Calculations on RuAl2 (space group I4/mmm) (+0.75% uniaxial strain along [001]) with r2SCAN yield a volume per atom of 13.8 Å³/atom. With HLE16, we obtain for GaAsSiSe (space group P3m1) a calculated min. direct gap of 1.515 eV. With PET-MAD-S 1.6 (machine-learned potential), we obtain for Ga$_2$Al$_3$P$_2$As$_3$ (space group R3m, #160) (remark: without LO-TO splitting) a maximum zone-center phonon frequency (no LO-TO splitting) of 440 cm-1. Calculations on MoRhCu$_2$ (space group P4/mmm, #123) with r2SCAN yield a calculated E$_{gap}$ of 0.00 eV. With PBEsol, we obtain for Ge$_3$Si$_2$C (space group P3m1, #156) an electronic density of states near the Fermi level (within about 0.2 eV) of 0.092 states/eV per atom, a VRH shear modulus G of 57.78 GPa, a Young's modulus (Voigt–Reuss–Hill average) of 143.4 GPa, a second-order elastic constant C$_{11}$ of 163.8 GPa, a second-order elastic constant C$_{12}$ of 56.40 GPa and a second-order elastic constant C$_{13}$ of 43.89 GPa. Calculations on Al$_2$BAs$_3$ (space group P3m1, #156) (+1% axial strain along [0001] at fixed cross-section) with MS2 yield an energy difference ΔE with respect to the unstrained lattice of 1.242 meV atom⁻¹ and a uniaxial stress (+ tensile, − compressive) of 2.038 GPa. With SOGGA, we obtain for sodium dihydrogen phosphide (NaPH$_2$) (space group Imm2, #44) a formation energy of -0.16 eV per atom. With PET-OMat-S (machine-learned potential), we obtain for HfIn2Al (space group I-4m2) a volume per atom of 20.9 Å³/atom. With HSE06, we obtain for pyrite-type magnesium peroxide a calculated E$_{gap}$ of 6.29 eV. In experiments on MgO2 (Pa-3), the optical gap is 4.41 eV (nanostructure, UV-Vis absorption). Calculations on Ti3Mo3C4N2 (space group P4mm) (on the lattice of Ti3Ta3C4N2) with HSE06 yield an electronic density of states near the Fermi level (within about 0.4 eV) of 0.371 states/eV per atom. With PBEsol, we obtain for In$_3$Al$_4$P$_7$ (space group R3m, #160) a calculated E$_{gap}$ of 1.22 eV. With r2SCAN, we obtain for LaZrPd2 (space group P4/mmm) a ρλ along the c-axis of 15.15 10⁻¹⁶ Ω m². Calculations on MgHfZn$_2$ (space group Fm$\bar{3}$m, #225) with MACE-MPA-0 (machine-learned potential) (remark: without LO-TO splitting) yield a maximum zone-center phonon frequency (no LO-TO splitting) of 252 cm-1. With PET-OMat-S (machine-learned potential), we obtain for LaAgTe (space group P4/nmm, #129) a lowest zone-centre optic mode frequency (negative when imaginary) of 36.15 cm-1. Calculations on GaAl$_3$P$_3$As (space group Pmm2, #25) with PET-OMat-S (machine-learned potential) yield a volume per atom of 21.5 Å³/atom. With PBEsol, we obtain for AlInN$_2$ (space group P$\bar{4}$m2, #115) (remark: without LO-TO splitting) a maximum zone-center phonon frequency (no LO-TO splitting) of 627 cm-1. With r2SCAN+D3(BJ), we obtain for Li$_3$Cl$_2$At (space group Imm2, #44) (ε$_{biax}$ = -2.4% in the (001) plane) a mean high-frequency relative permittivity of 2.911 and a long-wavelength refractive index n$_∞$ averaged over polarisation directions of 1.706. Calculations on Sc$_2$ZnSi$_2$ (space group P4/mbm, #127) with HSE06 yield an electronic density of states near the Fermi level (within about 0.2 eV) of 0.205 states/eV per atom. Calculations on FeB-type hafnium monosilicide (space group Pnma, #62) with LDA yield a volume per atom of 16.3 Å³/atom. In the lab, HfSi (Pnma) shows a volume of 16.97 Å³/atom (diffraction). Calculations on NbRu$_5$ (space group Cmmm, #65) with r2SCAN yield a calculated density of 11.60 g/cm3, an average nearest-neighbor distance of 2.640 Å, a cell parameter a of 3.826 Å, a b of 11.75 Å, a unit-cell edge length c of 3.810 Å and an avg. distance from Ru to its 8 NNs of 2.675 Å. With AM05, we obtain for In$_2$AgSn$_2$ (space group P$\bar{3}$m1, #164) a volume per atom of 25.7 Å³/atom. With DD-RSH-CAM, we obtain for Cd3HgS2Se2 (space group P3m1) a calculated min. direct gap of 1.321 eV. Calculations on MgZn$_4$Te$_4$Se (space group I$\bar{4}$, #82) with HLE16 yield a harmonic mean of the directional hole effective masses of 0.402 m₀. Calculations on Ni$_2$PdCu$_3$P$_6$ (space group R$\bar{3}$, #148) with mBEEF yield a volume per atom of 13.8 Å³/atom. Calculations on BaIn$_2$P$_2$ (space group P6$_3$/mmc, #194) with r2SCAN yield a formation energy of -0.77 eV per atom. With HSE06, we obtain for BeZnTe$_2$ (space group Pmn2$_1$, #31) (-1.2% uniaxial deformation along [001]) a calculated E$_{gap}$ of 2.62 eV. With PBEsol, we obtain for Al$_3$P$_2$As (space group C222, #21) (under 3 GPa pressure) a calculated min. direct gap of 1.296 eV. With PBEsol, we obtain for In2GaP2Sb (space group I-4m2) (at 1 GPa) (remark: without LO-TO splitting) a maximum zone-center phonon frequency (no LO-TO splitting) of 315 cm-1. Calculations on In$_3$GaAl$_2$P$_6$ (space group P3m1, #156) with r2SCAN yield a harmonic mean of the directional hole effective masses of 0.331 m₀. Calculations on InGa$_2$N$_2$As (space group P3m1, #156) (ε$_{biax}$ = +2.4% in the (10$\bar{1}$0) plane) with SevenNet-l3i5 (machine-learned potential) yield an energy difference ΔE with respect to the unstrained lattice of 8.678 meV atom⁻¹ and a mean in-plane normal stress in the tension-positive convention of 3.377 GPa. With PBEsol, we obtain for AgSn$_4$ (space group I4/mmm, #139) a bulk modulus K of 59 GPa. Calculations on silver nitrate (AgNO$_3$) (space group R$\bar{3}$c, #167) with PBEsol yield a lowest zone-centre optic mode frequency (negative when imaginary) of -1040 cm-1.